Calculated properties

At the MACE-MPA-0 (machine-learned potential) level, CsKMnF2Cl4 [No. 119] shows an atomic volume of 27.8 Å³ per atom.
According to r²SCAN, RbTaF6 [No. 225] has an atomic volume of 26.3 Å³ per atom.
At the GGA-PBEsol level, D022 TaNi3 shows an atomic volume of 11.9 Å³ per atom. In the lab, it shows a volume of 12.26 Å³/atom (diffraction).
According to r²SCAN, Cd2SnSiAsSb3 [No. 1] has an atomic volume of 30.9 Å³ per atom.
According to MS-B86bl, YAl2 [No. 191] (+1% biaxial strain parallel to (0001)) has an atomic volume of 21.4 Å³ per atom.
At the rev-vdW-DF2 level, CH2As4 [Pm] shows an atomic volume of 18.0 Å³ per atom.
At the PET-OMAD-S (machine-learned potential) level, Ti2GeSi3 [No. 129] shows an atomic volume of 14.4 Å³ per atom.
According to HISS+SOC, NaAg4Cl5 [No. 139] (+1.5% strain applied along the [001] axis) has an atomic volume of 21.9 Å³ per atom.
According to MACE-MPA-0 (machine-learned potential), Pb4ZnSe2Te3 [No. 160] has an atomic volume of 32.0 Å³ per atom.
According to GGA-PBEsol, Cd2SnGeP4 [No. 82] (+1.2% biaxial strain parallel to (100)) has an atomic volume of 23.8 Å³ per atom.
According to PET-MAD-S 1.6 (machine-learned potential), BaScAgTe2Se [No. 63] has an atomic volume of 28.9 Å³ per atom.
At the rVV10 level, HgTeSe2 [No. 12] shows an atomic volume of 28.8 Å³ per atom.
According to LDA, Rh3Al [No. 221] has an atomic volume of 13.3 Å³ per atom.
At the LDA level, HgP2 [No. 194] shows an atomic volume of 19.9 Å³ per atom.
At the r2SCAN+rVV10 level, Co2PdPt5 [No. 139] (+2.4% strain applied along the [001] axis) shows an atomic volume of 14.4 Å³ per atom.
At the GGA-PBEsol level, Na2LiSb [No. 216] shows an atomic volume of 22.6 Å³ per atom.